DFT results

## tetragonal Ti6Ga2C (P4/mmm, #123)
DFT-PBEsol results
volume: 15 Å3/atom

## tetragonal Sc2TiNbGe2 (P-4m2, #115), -1.5% biaxial strain parallel to (001)
PET-OMAD-S (machine-learned potential) results
volume: 18 Å3/atom

## Mn3P (I-4), -1.6% uniaxial strain along [001]
DFT-PBEsol results
volume: 10 Å3/atom
observed: unstrained Mn3P (I-4): volume 12.13 Å³/atom (diffraction)

## fct FePt, P = 4 GPa
OFR2 results
volume: 13 Å3/atom
observed: FePt (P4/mmm) at ambient pressure: volume 13.80 Å³/atom (diffraction)

## rhombohedral RbCl (R3m, #160)
DFT (r2SCAN) results
volume: 36 Å3/atom
observed: RbCl (Fm-3m): volume 35.63 Å³/atom (diffraction)

## trigonal TiMoS2Se2 (P3m1, #156), +1.5% [11-20] uniaxial strain
rVV10 results
volume: 21 Å3/atom

## tetragonal SO2 (P4_2/mnm, #136)
vdW-DF2 results
volume: 12 Å3/atom
observed: SO2 (Aea2): volume 18.45 Å³/atom (143 K, diffraction)

## orthorhombic Sr3Cd2SnGe (Imm2, #44)
PET-OMat-S (machine-learned potential) results
volume: 32 Å3/atom

## trigonal Zr2Sn2S5Se3 (P3m1, #156), P = 2 GPa
SCAN+rVV10 results
volume: 23 Å3/atom

## TaMo2O8 (P-3m1)
r²SCAN+rVV10 results
volume: 15 Å3/atom

## monoclinic CoTa2Ge2 (C2/m, #12)
DFT-PBEsol results
volume: 15 Å3/atom

## monoclinic InHfZr2N4 (P2/m, #10)
DFT (r2SCAN) results
volume: 12 Å3/atom